Computed values

We ran HSE06 on MgAu2SnO4 (P2/m) and found that its volume per atom is 13.4 Å^3/atom.
We ran r2SCAN on HfPd7 (Fm-3m) and found that its volume per atom is 15.4 Å^3/atom.
When ThOs2P2 (Pnma) is calculated with r2SCAN+rVV10, the volume per atom is 16.5 Å^3/atom.
We ran r2SCANh on Al4C4Th (I4/m) and found that its volume per atom is 12.5 Å^3/atom.
We ran r2SCAN+rVV10 on Na2NbO4Ta (Pmma) and found that its volume per atom is 10.8 Å^3/atom.
We ran HSEsol on Bi11EuFO29S6 (P1) and found that its volume per atom is 14.0 Å^3/atom.
We ran r2SCAN+rVV10 on AlSb3Sr3 (Cmce) and found that its volume per atom is 34.1 Å^3/atom.
When Al2NNaO2 (P6_3/mmc) is calculated with r2SCAN, the volume per atom is 9.0 Å^3/atom.
When CsVF6 (R-3) is calculated with r2SCAN, the volume per atom is 17.0 Å^3/atom.
We ran r2SCAN+rVV10 on CuPo (P6_3mc) and found that its volume per atom is 26.9 Å^3/atom.
We ran r2SCAN on As2Os3S4 (P2_1/c) and found that its volume per atom is 16.3 Å^3/atom.
We ran HSE06+D3 on In2Li3S6Y (C2/m) and found that its volume per atom is 18.0 Å^3/atom.
When C7Sc6Ta2 (Fm-3m) is calculated with r2SCAN, the volume per atom is 12.8 Å^3/atom.
When CdHgO2 (C2/m) is calculated with HSE06+D3, the volume per atom is 15.1 Å^3/atom. Experiment gives CdHgO2 (C2/m) a volume of 15.04 Å³/atom (diffraction).
We ran HSE06 on Au3O6Sc (R-3m) and found that its volume per atom is 17.9 Å^3/atom.
When BaRuIn3 (Pm-3m) is calculated with r2SCAN, the volume per atom is 27.9 Å^3/atom.
We ran r2SCAN+rVV10 on CdBeS2 (Pna21) and found that its volume per atom is 18.9 Å^3/atom.
We ran HSE06 on Al2GaN5SiZn (P2_1) and found that its volume per atom is 10.5 Å^3/atom.
We ran r2SCAN on AcGe2Ru2 (Fddd) and found that its volume per atom is 20.8 Å^3/atom.
When Ba4N4V (P-1) is calculated with r2SCAN, the volume per atom is 22.8 Å^3/atom.
When Mg7RuMo16O56 (P1) is calculated with HSE06, the volume per atom is 16.1 Å^3/atom.
When Co2SiP (P21/m) is calculated with r2SCAN, the volume per atom is 11.4 Å^3/atom.
When HfSeSi (P4/nmm) is calculated with r2SCAN+rVV10, the volume per atom is 18.0 Å^3/atom. In the lab, it shows a volume of 18.27 Å³/atom (diffraction).
We ran r2SCAN+rVV10 on As8Ca4Sn2Th3 (R-3m) and found that its volume per atom is 26.8 Å^3/atom.